Simulation summary

Cd5Hg3S7Te (space group Cm) was studied in CAM-B3LYP, where its calculated smallest direct gap equals 3.694 eV.
the barium zirconium sulfide Ba4Zr3S10 (space group I4/mmm, no. 139) (uniaxial [110] strain of +3%) was studied in TM, where its calculated smallest direct gap equals 0.801 eV.
CsCaSbCl6 (space group P312, no. 149) (+0.5% (0001) biaxial strain) was studied in PBEsol, where its calculated smallest direct gap equals 3.506 eV.
N3Br (space group Cmc21, no. 36) (under an applied pressure of 4 GPa) was studied in r2SCAN+D3(BJ), where its calculated smallest direct gap equals 1.709 eV.
Experiment gives unstrained CdO (Fm-3m) a smallest direct gap of 2.28 eV (100 K, thermoreflectance). CdO (space group Fm-3m) (+1.6% biaxial strain in the (001) plane) was studied in MGGAC, where its calculated smallest direct gap equals 1.422 eV.
HfGeSi2O8 (space group P3) (+0.8% biaxial strain in the (0001) plane) was studied in HSE06@PBE, where its calculated smallest direct gap equals 6.445 eV.
When unstrained HgI2 (P42/nmc) is measured, the band gap is 2.15 eV (298 K). the mercury iodide HgI2 (space group C2/m, no. 12) (lattice fixed to that of CdI2) was studied in HSE06+D3(BJ), where its calculated smallest direct gap equals 2.118 eV.
Within PBEsol, the strontium platinum oxide SrPtO3 (space group Imma, no. 74) is found to have a calculated smallest direct gap of 0.253 eV.
Within r2SCAN, CaSc2O4 (space group Fd-3m) is found to have a calculated smallest direct gap of 4.547 eV.
ordered Zr0.75Ti0.25S2 (space group R-3m, no. 166) (under an applied pressure of 1 GPa) was studied in HSEsol, where its calculated smallest direct gap equals 1.039 eV.
Within HSE12, the cesium barium lead telluride Cs2BaPb2Te4 (space group C2/m, no. 12) (+3.6% shear deformation between [001] and [010]) is found to have a calculated smallest direct gap of 1.599 eV.
Within WC, Y6ScAlN8 (space group P2/m) (remark: doubtful: the gap is so narrow that the bands may be crossed or inverted) is found to have a calculated smallest direct gap of 0.115 eV.
CsHgN3O6 (space group R3, no. 146) (-4.5% (0001) biaxial strain) was studied in HSEsol, where its calculated smallest direct gap equals 3.786 eV.
SeO3 (space group P-421c) (at 6 GPa) was studied in DD-RSH-CAM, where its calculated smallest direct gap equals 6.094 eV.
Within r2SCAN0, Mg6SnO8 (space group Fm-3m) is found to have a calculated smallest direct gap of 6.833 eV.
Li2HCl (space group R-3m, no. 166) (+3% (0001) biaxial strain) was studied in HSE06@PBE, where its calculated smallest direct gap equals 4.984 eV.
Experimentally, unstrained Ga2Se3 (β, Cc) has a band gap of 1.98 eV (300 K, electrical). beta-Ga2Se3 (space group Cc, no. 9) (+2% uniaxial deformation along [001], cell otherwise fixed) was studied in LDA, where its calculated smallest direct gap equals 0.958 eV.
Within B1WC, SnAs4Se7 (space group P-3m1, no. 164) (uniaxial [11-20] strain of +1.2%) is found to have a calculated smallest direct gap of 0.785 eV.
Experimentally, unstrained RuGe (B20 cubic, P213) has a band gap of 0.15 eV (ceramic, electrical resistivity). B20 RuGe (space group P213, no. 198) (uniaxial [001] strain of -0.75%) was studied in LDA (remark: doubtful: the gap is so narrow that the bands may be crossed or inverted), where its calculated smallest direct gap equals 0.238 eV.
Within AM05, ordered In0.5Al0.25Ga0.25S (space group P1, no. 1) is found to have a calculated smallest direct gap of 0.950 eV.
B3N2As (space group R32, no. 155) (-0.75% (0001) biaxial strain) was studied in HSE06, where its calculated smallest direct gap equals 2.448 eV.
Within HSE06, ordered Mg0.4Zn0.6Se (space group Imm2, no. 44) (lattice fixed to that of Mg2Zn3S5) is found to have a calculated smallest direct gap of 3.472 eV.
CdGa2GeAs4 (space group I-42m, no. 121) was studied in r2SCAN-L, where its calculated smallest direct gap equals 0.200 eV.
Within r2SCAN, MgCd2Zn3Te6 (space group Cm) (-1.5% biaxial strain in the (010) plane) is found to have a calculated smallest direct gap of 1.459 eV.
the indium aluminum arsenide InAl2As3 (space group Imm2, no. 44) (+2% uniaxial deformation along [001], cell otherwise fixed) was studied in PBEsol, where its calculated smallest direct gap equals 0.862 eV.
XeF3 (space group P21/c, no. 14) was studied in HSE06+D3, where its calculated smallest direct gap equals 4.995 eV.
C5H4F2OS2 (space group C2/c, no. 15) (+1% (100) biaxial strain) was studied in RS-DDH, where its calculated smallest direct gap equals 6.408 eV.
Within B3LYP, Al3NP2 (space group P3m1) (on the lattice of Ga3NP2) is found to have a calculated smallest direct gap of 1.563 eV.
ZrTeSe4 (space group C2/m, no. 12) was studied in HSE06+D3(BJ), where its calculated smallest direct gap equals 0.808 eV and its hole mass (harmonic mean over directions) equals 0.145 m_e.
MgTeMoO6 (space group P21212) was studied in DD-r2SCANH, where its calculated smallest direct gap equals 4.946 eV.
Experimentally, MoO3 (orthorhombic alpha-MoO3, Pnma) has a smallest direct gap of 3.2 eV (nanostructure, diffuse reflectance spectroscopy). the molybdenum oxide MoO3 (space group Cmcm, no. 63) (+0.8% (100) biaxial strain) was studied in HSE06, where its calculated smallest direct gap equals 1.921 eV.
GaB5N4P2 (space group P-6m2) was studied in r2SCAN+rVV10, where its calculated smallest direct gap equals 1.167 eV.